Simulation summary

Compound  Symmetry  Case  Functional  Remark  Total magnetic moment per atom [Bohr magnetons per atom]  measured
LaFeO3  Pm-3m  -  PBEsol  -  0.54  LaFeO3 (orthorhombic perovskite, Pnma): saturation moment per atom 0.0088 μB (single crystal, in a saturating field, weak ferromagnetic moment of canted antiferromagnet, bulk)
Ni  Fm-3m  -  PBEsol  -  0.62  saturation moment per atom 0.6 μB (bulk)
Sr2FeBiO6  Fm-3m  -  LAK  not the ground state  0.50  -
Fe$_9$Rh$_3$B$_4$  Pm, monoclinic  -  PBE  -  1.30  -
manganese mononitride  I4/mmm, tetragonal  -  revPBE  -  0.00  -
NaYCrO4  Pbcm  -  r²SCAN  -  0.29  -
HfFe$_2$  Fd$\bar{3}$m, cubic  -  PBE  -  1.00  saturation moment per atom 0.973 μB (MgCu2 type)
ordered CrZr$_{0.5}$Ti$_{0.5}$N$_2$  Pmm2, orthorhombic  -  PBE  -  0.54  -
SrMn2Sb2O7  R32  -  PBE+U  -  0.67  -
NaFeO2  P41212  -  PBEsol  -  0.00  NaFeO2 (R-3m): saturation moment per atom 1.25 μB (in a saturating field, pulsed-field magnetization to 25 T)
bcc iron  -  (001)-plane biaxial strain: +2%  PBE  -  2.27  unstrained Fe (Im-3m): saturation moment per atom 2.22 μB (ground state)
MnFe2Pd3  Pmmm  -  r²SCAN  -  1.87  -
V$_7$ZnO$_{12}$  P$\bar{1}$, triclinic  -  PBE+U  -  0.15  -
Gd$_4$Os$_7$Ge$_6$  Im$\bar{3}$m, cubic  -  PBE+U  -  1.59  -
spinel CdCr2O4  Fd-3m  spins ferromagnetic  HSE06  -  0.86  -
ScCrH$_2$  Pmmm, orthorhombic  -1% [001] uniaxial strain  PBE  -  0.54  -